DFT results

According to rigid-ion Morse (force field), GdCuO2 (P63/mmc) (biaxial ε_∥ = -3%, (0001) plane) (remark: doubtful: it relaxed to a cell whose proportions differ from the given one's by over 8%) has an E_strained − E_unstrained of 14.27 meV/atom and an average in-plane normal stress (+ tensile, − compressive) of -5.070 GPa. At the r2SCAN meta-GGA level, HfPt6Ga (P4/mmm) shows a bulk resistivity at room temperature of 30.0 μΩ·cm. According to r2SCAN meta-GGA, AgSi2P3 (Imm2) has a calculated density of 3.669 g/cc, an average nearest-neighbor distance of 2.263 Å, a unit-cell parameter a of 3.695 Å, a cell length b of 11.32 Å, a unit cell dimension c of 5.560 Å and a ⟨d_NN⟩ (Ag site, 4-fold coordination) of 2.474 Å. According to DD-RSH-CAM, CsMgBeI5 (P1) has a computed minimum direct energy gap of 6.206 eV. According to rev-vdW-DF2, orthorhombic silicon(IV) sulfide (under +1.8% shear between [100] and [010]) has an E_strained − E_unstrained of 0.294 meV/atom and a shearing stress of 0.217 GPa. At the PBEsol+D3(BJ) level, Ba2Lu2O5 (P4/mmm) (under an applied pressure of 12 GPa) shows a computed VBM–CBM gap of 1.65 eV. According to PBEsol+DMFT, Ni5SiAs (P4/mmm) has a maximum long-time d-shell magnetic moment in the paramagnetic phase of 0.056 μ_B, a highest instantaneous on-site magnetic moment of the d electrons of 0.997 μ_B and a quasiparticle mass enhancement of 1.318. According to PET-OMAD-S (machine-learned potential), TiMo2B4 (Immm) (remark: without LO-TO splitting) has a highest-frequency Γ mode without LO–TO splitting of 828 cm⁻¹. According to PET-OMat-S (machine-learned potential), KTaAs2 (I-42d) (biaxial ε_∥ = +1.6%, (001) plane) has a cell volume per atom of 35.0 Å3/atom. According to GGA-PBEsol, B4NAs2Bi (I-4) has a bulk elastic modulus of 147 GPa. According to WC, beta-MoGe2 (I4/mmm) (-3.6% uniaxial strain along [100]) has a cell volume per atom of 14.9 Å3/atom. Measurements on unstrained MoGe2 (Pnma) find a volume of 15.65 Å³/atom (diffraction). According to GGA-PBEsol, Ag8TeSe3 (P1) has a G_Hill of 14.58 GPa, an E_VRH of 40.83 GPa, a largest normal-mode wavenumber at the simulation cell's Brillouin-zone center of 186.1 cm⁻¹, a formation energy referenced to the P212121 phases of Ag2Te and Ag2Se of 4.226 meV/atom, a Poisson's ratio (Voigt–Reuss–Hill average) of 0.400 and an isotropic aggregate V_P of 3.202 km s⁻¹.